r²SCAN run on Ga₂HfNb₂ (P4/mbm) finished: bare plasma frequency ω_pl = 4.02 eV, rms Fermi velocity ⟨v_F²⟩^(1/2) = 4.18 ×10⁵ m/s, ρλ = 13.4 ×10⁻¹⁶ Ω m², plasma frequency along the direction where it is lowest = 3.03 eV, largest principal plasma frequency = 5.48 eV, product of resistivity and electron mean free path along the most favourable axis = 7.48 ×10⁻¹⁶ Ω m²
r²SCAN run on Ag₅Au₂Sn (Pbam) finished: ε_2 at 3 eV excluding the intraband (Drude) term = 4.2, ε_2 at 5 eV excluding the intraband (Drude) term = 4.2
r2SCAN+U run on CrNb₃O₁₂Sr₄ (Im3̄m) finished: bare conduction-electron plasma energy E_p = 2.42 eV, energy of the lowest-lying plasmon = 1.52 eV, transparency window width above the plasmon energy = 1.49 eV, solar absorptance at zero transmittance = 74 %, T_lum (film thickness 10 nm) = 95 %, ⟨ε_2^inter⟩ (800–2500 nm) = 5.4
r²SCAN run on CaAg4Al8Si (P4mm) finished: ⟨ε_2^inter⟩ (800–2500 nm) = 38
r²SCAN run on InPt₂RhY₃Zn₂ (Amm2) finished: ε_2 at 3 eV excluding the intraband (Drude) term = 13, ε_2 at 5 eV excluding the intraband (Drude) term = 7.3
r2SCAN+U+rVV10 run on Cl₆Cs₄V (P4/mnc) finished: modulus of the vanadium nuclear quadrupole coupling e²Qq/h = 2.64 MHz, highest V NQR frequency = 0.566 MHz
r²SCAN run on Al₁₂Ga₆Zn (R3̄) finished: Zn 3d electron count per atom (filled states) = 9.9, band center ε_3d − E_F of occupied Zn states = -8.26 eV, Ga 4s electron count per atom (filled states) = 1.1, band center ε_4s − E_F of occupied Ga states = -6.04 eV, Ga 4p electron count per atom (filled states) = 2.0, band center ε_4p − E_F of occupied Ga states = -4.13 eV
r²SCAN run on Dy₂FeGa₈ (P4/mmm) finished: B_0 = 80 GPa
r²SCAN run on AlCu₅Y₆ (Cmmm) finished: CIELAB lightness L* = 72, CIELAB a* (+ red, − green) = 0.00, CIELAB b* (+ yellow, − blue) = 5, C* (CIELAB color) = 5
r2SCAN+U+rVV10 run on MnSnGe2Br8 (P-1) finished: magnetization M = 0.00 μ_B/atom
r2SCAN+rVV10 run on AsRb₂SbZn₂ (P6̄m2) finished: CIELAB lightness L* = 64, CIELAB a* (+ red, − green) = -1, CIELAB b* (+ yellow, − blue) = 0.00, C* (CIELAB color) = 1
r2SCAN+U run on FMnNa₂O₄P (P2₁/c) finished: AFM ordering temperature (T_N) = 11 K, mean-field ordering temperature = 31 K, Θ_CW = -31 K, bandwidth of the spin-wave dispersion = 3.2 meV, maximum magnon velocity = 1.3 km/s, minimum spin-wave velocity = 0.52 km/s
r²SCAN run on ClO₄PbTc (Pmn2₁) finished: chlorine electric field gradient (V_zz) = -3.88 ×10²¹ V/m², Cl-site field-gradient asymmetry parameter = 0.87, modulus of the chlorine nuclear quadrupole coupling e²Qq/h = 7.67 MHz, highest Cl NQR frequency = 4.29 MHz
r2SCAN+U run on Fr₃VCl₆·4H₂O (Immm) finished: formation energy = -1.52 eV atom⁻¹
r²SCAN run on VRuIrGa (F-43m) finished: average net Bader charge per V atom = 1.26 e, average net Bader charge per Ru atom = -0.57 e, average net Bader charge per Ir atom = -1.30 e, average net Bader charge per Ga atom = 0.60 e
r²SCAN run on Ca₂In₃Sn₃ (Pmmm) finished: atomic volume = 26.2 Å³ per atom
r2SCAN+rVV10 run on C12H8Hg2I4N6 (P-1) finished: atomic volume = 15.3 Å³ per atom; vs experiment: volume = 16.13 Å³/atom (298 K, diffraction)
r2SCAN+U run on atacamite tribasic copper chloride finished: Cu 3d electron count per atom (filled states) = 9.2, centroid of the occupied Cu 3d PDOS (E_VBM = 0) = -3.33 eV, O 2p electron count per atom (filled states) = 5.1, centroid of the occupied O 2p PDOS (E_VBM = 0) = -3.79 eV, H 1s electron count per atom (filled states) = 0.3, centroid of the occupied H 1s PDOS (E_VBM = 0) = -6.19 eV
HSE06 run on Cd₂F₈MgPb (P2/m) finished: calculated band gap = 4.91 eV
r2SCAN+rVV10 run on GaLa₃O (C2/m) (remark: metallic, and in good metals electrons carry most of the heat) finished: K/G = 1.69, compressional wave velocity = 3.40 km/s, sound velocity v_T (shear mode) = 1.96 km/s, average sound velocity = 2.17 km/s, Debye temp. = 211 K, glass limit of κ_lat = 0.43 W m⁻¹ K⁻¹
r2SCAN+rVV10 run on CuHgMnSe₄Sn (I4̄) finished: formation energy = -0.40 eV atom⁻¹
r2SCAN+U run on Cr₂O₈TaZr (Cmmm) finished: magnitude of m_s(Cr) with SOC = 2.22 μB, net μ_spin (SOC) = 5.00 μB per formula unit
r²SCAN run on YPdPt2Ge2 (P-3m1) finished: closest Pt–Ge contact distance = 2.47 Å, closest Pd–Ge contact distance = 2.80 Å, closest Y–Pt contact distance = 3.14 Å
HSE06 run on Mn(HSO₄)₂·H₂O (P2₁/c) finished: calculated direct band gap = 6.32 eV